Calculated properties

We ran PBE+D3(BJ) on a two-dimensional crystal of SbNbC2 (bilayer, 180° twist, Sb on top of Nb) (remark: doubtful) and found that its electron work function is 4.55 eV.

When CoNiTa4 in P4/nmm, no. 129 (superlattice with a 2 + 2 repeat) is calculated with PBEsol, the volume per atom is 16.9 Å³/atom.

When TiSi (Pnma) is measured, the formation enthalpy is -145 kJ/mol (direct reaction calorimetry). When FeB-type titanium monosilicide in Pnma, no. 62 is calculated with WC (remark: doubtful: it includes the strain energy of another functional's geometry), the formation energy is -0.82 eV/atom.

Measurements on ScTlSe2 (R-3m) find a = 3.937, c = 23.194 Å (powder). We ran PBEsol on ScTlSe2 in R-3m, no. 166 and found that its a is 3.896 Å, its lattice parameter c is 22.74 Å, its calculated density is 6.788 g/cm3, its ⟨dNN⟩ is 2.830 Å and its avg. distance from Se to its 3 NNs is 2.704 Å.

When a two-dimensional crystal of tungsten ditelluride (WTe2) (bilayer, 180° twist, Te above a hollow site) is calculated with HSE06 (remark: doubtful: the step to a band edge, which was taken from another method's bands, may not hold here), the E_vac − E_VBM is 5.04 eV.

When ordered Si0.5Ge0.5C3 in P-4m2, no. 115 (superlattice with a 1 + 1 repeat) is calculated with HSE06@PBE, the theoretical band gap Eg is 2.25 eV.

When PtAg2Au2 in P2/c, no. 13 (superlattice with a 2 + 2 repeat) is calculated with PBEsol, the formation energy is -0.03 eV/atom.

We ran MACE-MPA-0 (machine-learned potential) on Sr2HfTaO6 in P4/mmm, no. 123 (superlattice with a 1 + 1 repeat) and found that its bulk modulus K is 165 GPa.

We ran MACE-MPA-0 (machine-learned potential) on KLaSb in Imm2, no. 44 and found that its Hill shear modulus is 15.64 GPa, its Hill-averaged Young's modulus is 40.43 GPa and its highest Γ-point phonon frequency of the simulation cell is 160.2 1/cm.

When a two-dimensional crystal of tin disulfide (SnS2) (bilayer, 180° twist, S above subsurface S) is calculated with LDA, the CBM depth below vacuum is 5.49 eV.

We ran PBEsol on a two-dimensional crystal of tungsten disulfide (WS2) and found that its theoretical minimum direct energy gap is 1.922 eV.

We ran HSE03 on ordered Ge0.5Si0.5O2 in P21, no. 4 and found that its theoretical band gap Eg is 5.60 eV.

When a sheet of NbS2 is calculated with PBE+D3(BJ), the electron work function is 6.06 eV.

We ran MACE-MPA-0 (machine-learned potential) on NbTiN2 in P-3m1 and found that its elastic constant C44 is 125.7 GPa, its highest Γ-point phonon frequency of the simulation cell is 518.8 1/cm, its Hill-averaged Poisson ratio is 0.294, its polycrystalline P-wave velocity is 8.980 km/s, its polycrystalline shear wave velocity is 4.853 km/s and its Debye temperature derived from elastic moduli is 738.9 K.

When CsRbSnCl6 in F-43m (1 + 1 superlattice) is calculated with LDA, the theoretical band gap Eg is 2.40 eV.

When a two-dimensional crystal of AuInSe2 (2L, θ = 180°, Au atop Au) is calculated with PBE+D3(BJ), the interlayer binding energy Eb of the two sheets is 0.269 J m-2.

We ran PET-MAD-S 1.6 (machine-learned potential) on ordered Cd0.5Zn0.25Hg0.25Se0.5Te0.5 in Pm, no. 6 (superlattice with a 1 + 1 repeat) and found that its volume per atom is 30.4 Å³/atom.

We ran PBEsol on ferroelectric lithium tantalate (remark: doubtful) and found that its directionally averaged hole effective mass (harmonic mean) is 1.820 m₀.

When CoNiPd in P3m1, no. 156 is calculated with PET-OMat-S (machine-learned potential), the Hill shear modulus is 81.39 GPa, the Hill-averaged Young's modulus is 212.5 GPa, the elastic constant C11 is 314.4 GPa, the elastic constant C12 is 131.7 GPa, the elastic constant C13 is 102.4 GPa and the elastic constant C33 is 333.8 GPa.

When scandium tantalate (ScTaO4) in Cmmm, no. 65 is calculated with MACE-MPA-0 (machine-learned potential), the bulk modulus K is 187 GPa.

We ran PET-OMat-S (machine-learned potential) on MgVAsP in P-3m1, no. 164 (superlattice with a 4 + 4 repeat) and found that its Hill shear modulus is 38.23 GPa, its Hill-averaged Young's modulus is 100.2 GPa, its Hill-averaged Poisson ratio is 0.311, its polycrystalline P-wave velocity is 5.612 km/s, its polycrystalline shear wave velocity is 2.940 km/s and its Debye temperature derived from elastic moduli is 380.8 K.

We ran PBE on TaTiNb2C2 in P3m1 (2 + 2 superlattice) and found that its density of electronic states g(E) within roughly 0.4 eV on either side of the Fermi level is 0.592 states/eV per atom.

When TiCrN2 in P4/mmm, no. 123 is calculated with PBE, the a is 2.976 Å, the lattice parameter c is 4.181 Å, the calculated density is 5.734 g/cm3, the ⟨dNN⟩ is 2.091 Å and the avg. distance from Ti to its 6 NNs is 2.100 Å.

We ran PBEsol on titanium aluminide (TiAl) in P-6m2, no. 187 (superlattice with a 3 + 3 repeat) and found that its c-axis resistivity–mean free path product is 12.46 10⁻¹⁶ Ω m².